Calculated properties

- ordered TiNiGe₀.₅Si₀.₅ (Pmn2₁, No. 31): PBEsol lattice parameter along the a axis 3.665 Å, b-axis length 6.147 Å, length of lattice vector c 7.011 Å, crystal density 6.599 g/cc, average nearest-neighbor distance ⟨dNN⟩ 2.395 Å, Ge–neighbour distance averaged over the 9 closest atoms 2.503 Å
- Ge₇C (P4̄3m, No. 215): PBE lattice parameter along the a axis 5.484 Å
- Ga4Al4P5As3 (Cm), Sn substituting for P (site 2 of 5), 1 in 10: LAK (remark: doubtful: the moment doesn't fit the electron count, so bands are partly filled on this k-mesh) net spin magnetisation per cell 0.778 μ_B, largest single-site spin moment (m_max) 0.315 μ_B
- TaPtSe4 (P-3m1), neutral Se-on-Pt antisite, 24-atom cell: rev-vdW-DF2 density of electronic states g(E) within roughly 0.4 eV on either side of the Fermi level 0.348 states/eV per atom
- MoSiC₂(112̄0) (P6₃mc, No. 186), film thickness 7.8 Å: PBE E_surf 1.81 J/m2
- ordered Cd₀.₄Zn₀.₆O (R3m, No. 160), Mg_Zn (site 1 of 3), 1 of 9 replaced: PBE lattice parameter along the a axis 3.381 Å, length of lattice vector c 42.54 Å, average bond length at the dopant site (4 nearest neighbors) 2.020 Å, lattice volume change on a per-atom basis -0.069 %
- NiTe2 (C2/m), under -0.75% of biaxial strain in the (10-10) plane: rev-vdW-DF2 density of electronic states g(E) within roughly 0.4 eV on either side of the Fermi level 0.529 states/eV per atom
- ordered In₀.₈Al₀.₂P₀.₂As₀.₈(112̄0) (R3m, No. 160), film thickness 8.6 Å: PBE ionisation energy 5.07 eV
- h-GaTe: PBE+D3(BJ) lattice parameter along the a axis 4.079 Å, length of lattice vector c 16.63 Å [measured: a = 4.06, c = 16.96 Å (GaS type)]
- NiFe, (101) film, about 10 Å thick: PBEsol net spin moment 1.64 μ_B/atom
- InAlGa₄As₆ (indium aluminum gallium arsenide) (P3m1, No. 156): PET-MAD-S 1.6+D3(BJ) (machine-learned potential) polycrystalline shear modulus in the Voigt-Reuss-Hill approximation 37.03 GPa, VRH Young's modulus 93.40 GPa, single-crystal elastic constant C11 118.4 GPa, single-crystal elastic constant C12 44.17 GPa, single-crystal elastic constant C13 29.52 GPa, single-crystal elastic constant C33 143.5 GPa
- ordered Sn₀.₅Ge₀.₅SSe (Pm, No. 6), two-dimensional crystal, layer count 1: r²SCAN+D3(BJ) energy of cleavage 0.30 J/m2
- ordered Cd₀.₅Zn₀.₂₅Hg₀.₂₅S₀.₂₅Se₀.₇₅ (Pm, No. 6), Sb_Se (next to 1 Cd, 2 Hg and 1 Zn), 1 of 12 replaced: PBEsol lattice parameter along the a axis 6.886 Å, b-axis length 4.114 Å, length of lattice vector c 7.382 Å, average bond length at the dopant site (4 nearest neighbors) 2.686 Å, lattice volume change on a per-atom basis 0.794 %
- TiC (titanium carbide) (P6₃/mmc, No. 194), (101̄0) surface plane, film thickness 12.4 Å: LDA calculated bandgap 0.00 eV
- BiSbI6 (P312): PBE+D3(BJ) lattice parameter along the a axis 7.442 Å, length of lattice vector c 6.909 Å, crystal density 5.473 g/cc, average nearest-neighbor distance ⟨dNN⟩ 3.043 Å, mean interlayer distance 6.909 Å
- ordered Si₀.₇₅Ge₀.₂₅O₂ (C2, No. 5), neutral Va_Si (site 2 of 2), calculated in a cell of 24 atoms: PBE average nearest-neighbor outward relaxation at the defect site -0.165 Å, maximum host-atom displacement 0.508 Å
- alpha-Bi(112̄0), film thickness 9.2 Å: PBEsol (remark: doubtful: it includes the strain energy of another functional's geometry) E_surf 0.42 J/m2 [measured: Bi (phase not stated): mean surface energy = 0.55 J/m² (523 K)]
- Mo₃Al₃SiGe₂ (C2, No. 5): LDA (remark: doubtful: it includes the strain energy of another functional's geometry) heat of formation -0.36 eV atom⁻¹
- Zn₃SSe₂ (P3m1, No. 156), P_S, 1 of 4 replaced: LDA (remark: doubtful) net spin magnetisation per cell 0.371 μ_B, largest single-site spin moment (m_max) 0.104 μ_B
- BeZnO2 (P3m1), (11-20) surface, 8.9 Å film: HSE06 ionisation energy 7.11 eV
- LaScGe₂Si₂ (P2, No. 3): PBEsol density of electronic states g(E) within roughly 0.4 eV on either side of the Fermi level 0.459 states/eV per atom
- ZnSiN₂ (R3m, No. 160): PBE+D3 electron effective mass 0.20 m0
- Fe7Co (Im-3m), neutral Fe-on-Co antisite, 32-atom cell: PBEsol density of electronic states g(E) within roughly 0.4 eV on either side of the Fermi level 0.805 states/eV per atom, near-EF spin polarization 13.40 %, net spin magnetisation per cell 74 μ_B, largest single-site spin moment (m_max) 2.445 μ_B
- antifluorite Li₂Se (Fm3̄m, No. 225): r²SCAN lattice parameter along the a axis 5.985 Å [measured: a = 6.01 Å (cF12)]
- HInO₂ (Pmn2₁, No. 31), neutral Hᵢ, calculated in a cell of 32 atoms: PBEsol calculated maximum gap around the Fermi energy 1.833 eV, calculated ε(lowest unoccupied) − ε(highest occupied) 0.000 eV [measured: HInO2 (Pmn21): optical gap = 3.7 eV (at an unstated temperature, by diffuse reflectance, on a powder)]
- tetragonal WO₃(100) (P4/ncc, No. 130), film thickness 10.5 Å: LDA (remark: doubtful: it includes the strain energy of another functional's geometry) E_surf 1.18 J/m2
- TiSnP2N6 (Imm2): PBEsol orientationally averaged effective hole mass (harmonic average) 0.876 m0, TiPN₃–SnPN₃ mixing energy (Amm2 endmembers as reference) 17.11 meV per atom
- Cu5Zn (P-3m1), (10-10) surface, 8.8 Å film: PBE workfunction 4.43 eV
- Co₂HfSi₂ (cobalt hafnium silicide) (I4/mmm, No. 139), (100) surface plane, film thickness 7.4 Å: PBE E_surf 2.67 J/m2
- CdZn₂Se₃ (cadmium zinc selenide) (P3m1, No. 156): HSE06 calculated maximum gap around the Fermi energy 1.837 eV, calculated ε(lowest unoccupied) − ε(highest occupied) 1.837 eV
- TaAg intermetallic (P4/nmm, No. 129), (001) surface plane, film thickness 6.0 Å: PBEsol workfunction 4.79 eV
- ordered Cd₀.₇₅Zn₀.₂₅S (Cm, No. 8): r²SCAN+D4 electron effective mass 0.17 m0